Computed values

According to Stillinger-Weber (force field), tetragonal CdZn₂S₃ in I4̄m2, no. 119 has a cell volume per atom of 21.3 Å³/atom. According to r2SCAN, rhombohedral NbWAl₁₀ in R3̄, no. 148 has a N(E) within ~0.4 eV of EF of 0.198 states/eV per atom. According to HSE06@PBE, tetragonal ordered CdTe₀.₅Se₀.₅ in P4̄m2, no. 115 has a calculated VBM–CBM gap of 1.14 eV. At the r2SCAN level, tetragonal WTaO₄ in P4̄2₁m, no. 113 shows a formation enthalpy of -2.43 eV per atom. When SnSSe (alloy, P-3m1) is measured, the band gap is 1.59 eV (nanostructure, diffuse reflectance). At the PBE+D3(BJ) level, monoclinic SnSSe in Cm, no. 8 shows a calculated VBM–CBM gap of 0.75 eV. According to PBEsol+D3, trigonal AlBN₂ in P3̄m1, no. 164 (at a pressure of 6 GPa) has a calculated minimum direct band gap of 1.383 eV. According to PBEsol, SnWO5 in Pmc21 (+1% biaxial strain in the (100) plane) has a calculated minimum direct band gap of 2.568 eV. At the LDA level, orthorhombic TiSnS₄ in Imma, no. 74 shows a formation enthalpy of -0.93 eV per atom. At the PBEsol level, monoclinic Al₂GeSiO₇ in Cm, no. 8 (biaxial ε∥ = -1.5%, (001) plane) shows a ΔE vs. the undeformed cell of 4.533 meV atom⁻¹ and a direction-averaged in-plane stress σip (positive for tension) of -4.414 GPa. According to PBE, Ti3PtSi4 in Pm (-0.75% biaxial strain in the (010) plane) has a N(E) within ~0.2 eV of EF of 0.639 states/eV per atom, a ΔE vs. the undeformed cell of 1.283 meV atom⁻¹ and a direction-averaged in-plane stress σip (positive for tension) of -1.696 GPa. According to PBE, a 2D slab of SnSc₂Te₄ has a calculated minimum direct band gap of 0.929 eV. According to CHGNet 0.3.0+D3(BJ) (machine-learned potential), tetragonal hafnia (biaxial ε∥ = +2%, (110) plane) has a ΔE vs. the undeformed cell of 10.45 meV atom⁻¹ and a direction-averaged in-plane stress σip (positive for tension) of 7.604 GPa. At the PBEsol level, monoclinic SnGe₄Si in C2, no. 5 (+1.8% shear, axes [100] and [010]) shows a calculated VBM–CBM gap of 0.24 eV. At the PBE level, trigonal CaBe₂CS in P3m1, no. 156 shows a static dielectric constant of 14.6. At the PBEsol level, tetragonal AgCu₂Ga in P4/mmm, no. 123 (biaxial ε∥ = +1%, (001) plane) shows a cell volume per atom of 13.5 Å³/atom. According to PBE+D3(BJ), monoclinic ordered W₀.₇₅Mo₀.₂₅Te₂ in Pm, no. 6 (+2.25% shear, axes [001] and [100]) has a N(E) within ~0.4 eV of EF of 0.318 states/eV per atom, a ΔE vs. the undeformed cell of 0.498 meV atom⁻¹ and a shear stress component of -0.076 GPa. At the PBE+U level, orthorhombic Cs₂Li₃VO₄ in Ibam, no. 72 shows a largest local spin magnetic moment μ_spin of 1.820 μ_B. According to PBEsol, a 2D slab of gallium(II) sulfide (remark: without LO-TO splitting) has an ω_max(Γ) of 370 cm^-1. At the PET-OMat-S (machine-learned potential) level, tetragonal TaRuN in P4/nmm, no. 129 shows a cell volume per atom of 12.2 Å³/atom. According to PET-OMat-S+D3(BJ) (machine-learned potential), orthorhombic AlB₃N₄ in Imm2, no. 44 (at a pressure of 1.5 GPa) has a cell volume per atom of 10.1 Å³/atom. Experimentally, unstrained MgTiO3 (R-3) has a band gap of 3.7 eV (298 K). According to PBEsol, monoclinic magnesium metatitanate in C2/m, no. 12 (biaxial ε∥ = +3%, (001) plane) has a calculated VBM–CBM gap of 2.78 eV. In the lab, unstrained MnPt3 (Cu3Au type, Pm-3m) shows a saturation moment per atom of 1.01 μB (0 K, ordered state). According to r2SCAN, cubic MnPt₃ in Pm3̄m, no. 221 (in the unit cell of MnCo₃) has a magnetic moment of 1.00 Bohr magnetons per atom. According to SevenNet-l3i5 (machine-learned potential), triclinic LiNbOH₃ in P1̄, no. 2 has a bulk modulus K of 60 GPa. At the PBEsol level, cubic Rb₂AgMnF₆ in Fm3̄m, no. 225 (uniaxial [111] strain of -1.6%) shows a unit-cell parameter a of 8.564 Å, a crystallographic density Dx of 4.736 g/cm³, a ⟨dNN⟩ of 2.192 Å, a shortest Rb–X distance (X in the first shell) of 2.999 Å, a longest Rb–neighbour distance in the first coordination sphere of 3.056 Å and a ⟨ε⊥⟩ of 0.593 %. According to PBE0, monoclinic barium carbonate in C2/m, no. 12 has a calculated VBM–CBM gap of 6.97 eV. At the PET-OMat-S (machine-learned potential) level, tetragonal Mn₂Fe₂PtNi₅ in P4mm, no. 99 (uniaxial [001] strain of +0.5%) shows a cell volume per atom of 12.1 Å³/atom. As measured, InBr (Cmcm) at ambient pressure has a volume of 32.67 Å³/atom (diffraction). According to r2SCAN, orthorhombic indium(I) bromide in Cmcm, no. 63 (at a pressure of 4.5 GPa) has a cell volume per atom of 27.8 Å³/atom. At the PBEsol level, tetragonal ordered Ge₂.₅Si₀.₅N₄ in I4̄, no. 82 (biaxial ε∥ = +1%, (001) plane) shows a ΔE vs. the undeformed cell of 1.606 meV atom⁻¹ and a direction-averaged in-plane stress σip (positive for tension) of 2.617 GPa. At the r2SCAN level, Al3P2As in I-4m2 shows a cell volume per atom of 21.2 Å³/atom. At the PBEsol level, monoclinic Sc₂GaAl₃N₆ in Cm, no. 8 shows an average electron effective mass of 0.43 m0. At the LDA level, hexagonal tungsten carbide in P6₃mc, no. 186 shows a N(E) within ~0.2 eV of EF of 0.441 states/eV per atom. According to PBE, rhombohedral TiMoN₂ in R3̄m, no. 166 (at a pressure of 12 GPa) has a cell volume per atom of 9.5 Å³/atom.